Simulation summary

compound, symmetry, case, functional, remark, result, measured
chlorogermane (GeH3Cl), Cmc2_1, +1% isotropic strain within the (001) plane, r2SCAN+rVV10, -, calculated smallest direct gap 5.372 eV, -
AgNbO3, R-3, -, LDA, -, calculated smallest direct gap 2.283 eV, "AgNbO3 (Pbcm): band gap = 2.8 eV (polycrystal, UV-vis absorption)"
Pb4CdTe5, C2/m, at 3 GPa, HSE06, -, calculated smallest direct gap 1.292 eV, -
CdAl4SbAs3Se, Pm, -, HSE06, -, calculated smallest direct gap 1.578 eV; hole mass (harmonic mean over directions) 0.303 m_e, -
MgHg3STe3, Pmm2, -, r2SCAN, doubtful: the gap is so narrow that the bands may be crossed or inverted, calculated smallest direct gap 0.146 eV, -
SrCaZnS3, Cmcm, using the BaCaZnS3 cell parameters, LDA, -, calculated smallest direct gap 2.065 eV, -
Sb2SSe2, R3m, -, r2SCAN-L, -, calculated smallest direct gap 0.490 eV, "Sb2SSe2 (alloy, Pnma): band gap = 1.25 eV (nanostructure, optical absorption)"
Mg2Hg3Te5, I-4m2, -, B3LYP, -, calculated smallest direct gap 1.315 eV, -